Computed values

As measured, CaTaO2N (Pnma) has an optical gap of 2.48 eV (powder, 298 K, approximate absorption onset, UV-Vis reflectance). Calculations on CaTaO2N (Pmc21) (on the r2SCAN structure) with QSGW yield a computed smallest direct gap of 3.61 eV. Calculations on K2AgVS4 (No. 70) (at the r2SCAN+rVV10 geometry) with G₀W₀@r2SCAN yield a computed smallest direct gap of 2.73 eV. When LiTaO3 (R3c) is measured, the smallest direct gap is 4.9 eV (298 K). Calculations on ferroelectric LiTaO3 (R3c) (on the r2SCAN structure) with HISS yield a computed smallest direct gap of 6.29 eV. When PbBr2 (Pnma) is measured, the band gap is 4.1 eV (8 K, two-photon excitation spectroscopy). Calculations on orthorhombic PbBr2 with r2SCAN0 yield a computed smallest direct gap of 5.13 eV. Measurements on SrO (Fm-3m) find a smallest direct gap of 5.79 eV (NaCl type, single crystal, 2 K, direct gap at X point). Calculations on rocksalt SrO (No. 225) with r2SCANh yield a computed smallest direct gap of 4.69 eV. Experiment gives CdSiAs2 (I-42d) a band gap of 1.55 eV (chalcopyrite). Calculations on chalcopyrite CdSiAs2 (No. 122) (at the r²SCAN equilibrium geometry) with CAM-B3LYP yield a computed smallest direct gap of 3.71 eV. With HSE06+D3, we obtain for TbPO4 (I41/amd) (remark: 4f levels left out) a computed smallest direct gap of 8.14 eV. As measured, Bi2Mo3O12 (P21/c) has a band gap of 2.88 eV. Calculations on Bi2Mo3O12 (No. 14) with r2SCANh yield a computed smallest direct gap of 3.69 eV. With evGW0, we obtain for Ba2ZrS4 (No. 139) (at the r2SCAN+rVV10 geometry) a computed smallest direct gap of 2.13 eV. Calculations on skutterudite IrSb3 with HSE06+D3 yield a computed smallest direct gap of 0.93 eV. Experimentally, BaIn2O4 (P21/c) has a band gap of 2.8 eV (monoclinic, powder, diffuse reflectance). With an optimally tuned hybrid with spin-orbit coupling, we obtain for BaIn2O4 (No. 14) (at the r²SCAN equilibrium geometry) a computed smallest direct gap of 3.28 eV. With HSE06 with spin-orbit coupling, we obtain for Na2Zn3(SeO3)4 (No. 15) (at the r²SCAN equilibrium geometry) a computed smallest direct gap of 5.24 eV.